Calculated properties

Formula	Symmetry	Case	Functional	Remark	Result	measured
Al5N2P3	Imm2	-	MACE-MPA-0 (machine-learned potential)	without LO-TO splitting	ω_max(Γ) 616 cm⁻¹	-
cesium lithium lanthanum fluoride Cs2LiLaF6	Fm-3m	-	r2SCAN	-	volume per atom 18.1 Å³ per atom	-
HfZrGe2O8	I-4	+1% equibiaxial strain in (100)	PBE	-	theoretical E_gap 3.72 eV	-
Li-Ag-Tl compound Li2AgTl	Fm-3m	using the Li2AgSn cell parameters	PET-OMat-S (machine-learned potential)	-	polycrystalline longitudinal sound velocity 2.834 km/s; transverse elastic wave velocity in the polycrystal 1.416 km/s; Debye characteristic temperature from elastic data 182.7 K	-
Tl-Pb compound TlPb2	P6/mmm	-	r2SCAN	doubtful: differences from other cells or methods may come from unequal k-meshes, smearings or other settings; without LO-TO splitting	ω_max(Γ) 78 cm⁻¹	-
tetragonal calcium titanate	I4/mcm	under uniaxial strain of +2.25% in the [100] direction	PBE	-	theoretical E_gap 2.24 eV	unstrained CaTiO3 (Pnma): band gap = 3.3 eV (powder, diffuse reflectance)
Fe-Sn compound Fe3Sn	P6_3/mmc	-	optB86b-vdW	doubtful: it includes the strain energy of another functional's geometry	formation energy 0.02 eV per atom	-
hafnium niobium oxide Hf3NbO8	Pmm2	under uniaxial strain of -0.75% in the [001] direction	PET-OMAD-S (machine-learned potential)	-	strain energy per atom 0.563 meV per atom; uniaxial stress (tension positive) -2.338 GPa	-
zirconium tin oxide ZrSnO4	Cmmm	-	rigid-ion Morse (force field)	-	volume per atom 12.4 Å³ per atom	-
Mg2SSe	P-4m2	-	PBEsol	-	theoretical E_gap 2.61 eV	-
demicheleite-(Cl) (BiSCl)	Pnma	at 3 GPa	r2SCAN+D3(BJ)	-	volume per atom 23.6 Å³ per atom	BiSCl (Pnma) at ambient pressure: volume = 25.79 Å³/atom (diffraction)
Nb-Ru-Cu-Al compound Nb2Ru4CuAl3	Amm2	-	r2SCAN	-	distance from Ru to its farthest first-shell neighbor 3.127 Å	-
PtNi3Al4	P4/mmm	-	vdW-DF-C09	doubtful: it includes the strain energy of another functional's geometry	formation energy -0.70 eV per atom	-
magnesium cadmium zinc selenide Mg2CdZn5Se8	R3m	using the Mg2CdZn5S8 cell parameters	PBE	-	harmonic average of the effective mass of holes over crystal directions 0.465 m₀	-
copper monotelluride (CuTe)	-	atomically thin sheet	HSE06	doubtful: this k-mesh is coarse for a metal	vacuum work function 4.61 eV	-
scandium copper aluminum oxide ScCu2AlO4	C2/m	under biaxial strain of +1.5% in the (001) plane, other dimensions fixed	PBEsol	doubtful	harmonic average of the effective mass of holes over crystal directions 5.210 m₀; strain energy per atom 6.243 meV per atom	-
discandium carbide (Sc2C)	P-3m1	-	PBEsol	-	elastic constant C44 -4.01 GPa; directionally averaged bare plasma frequency 2.756 eV; Drude ħω_p (ab-plane component) 3.131 eV; c-axis Drude plasma frequency 1.781 eV; direction-averaged ρλ 15.08 10⁻¹⁶ Ω m²; basal-plane ρλ 11.68 10⁻¹⁶ Ω m²	-
magnesium metasilicate (MgSiO3)	C2/m	-1% equibiaxial strain in (001)	PBEsol	doubtful	harmonic average of the effective mass of holes over crystal directions 2.843 m₀	-
manganese chromite (MnCr2O4)	F-43m	-	PBEsol	doubtful	harmonic average of the effective mass of holes over crystal directions 2.804 m₀	-
hexagonal cadmium sulphide	-	-	GW (G0W0@PBE)	-	theoretical E_gap 2.25 eV	band gap = 2.4 eV (295 K)
magnesium cadmium zinc oxide MgCdZn4O6	P3m1	-	PBEsol	-	electron effective mass 0.14 m₀	-
WSiC2	P6_3mc	-1.5% equibiaxial strain in (0001)	PBE	-	strain perpendicular to the (0001) plane 0.798 %	-
gallium aluminum antimonide GaAl2Sb3	Imm2	under uniaxial strain of +1.5% in the [010] direction	PBEsol	doubtful	static k value 15.5	-
HfGeO4	Pmn21	+1.6% biaxial strain in the (001) plane	PBEsol	-	theoretical E_gap 3.85 eV	-
α-gallium(III) oxide	-	-0.5% equibiaxial strain in (0001)	HSE06@PBE	-	theoretical direct band gap 4.222 eV	unstrained Ga2O3 (corundum, R-3c): smallest direct gap = 5.32 eV
Cd3F2Br2Cl2	Fmmm	under uniaxial strain of +2% in the [010] direction	revPBE+D3	-	strain energy per atom 1.151 meV per atom; uniaxial stress (tension positive) 0.614 GPa	-
indium aluminum nitride InAlN2	I-42d	+1.2% equibiaxial strain in (001)	PBEsol	-	strain perpendicular to the (001) plane -1.526 %	-
CoCl2	-	sheet, +1.5% uniaxial strain along a shortest lattice vector	r2SCAN	-	highest spin moment of any atom 2.631 Bohr magnetons; strain energy per atom 0.784 meV per atom; σ_2D (uniaxial, tensile positive) 0.546 N/m	-
β-InSe	P63/mmc	-4.5% biaxial strain in the (0001) plane	PBE+D3	-	electron effective mass 0.11 m₀	unstrained InSe (phase not stated): electron mass = 0.143 m_e
In3GaAs3Sb	Pm	-	r2SCAN+rVV10	doubtful: it includes the strain energy of another functional's geometry	formation energy -0.29 eV per atom	-
Ge7Si	C2/m	+0.5% equibiaxial strain in (001)	LDA	-	strain energy per atom 0.605 meV per atom; mean in-plane normal stress in the tension-positive convention 0.892 GPa	-
K3CuMnO4	Cmcm	-	PBE+U	-	volume per atom 17.9 Å³ per atom	-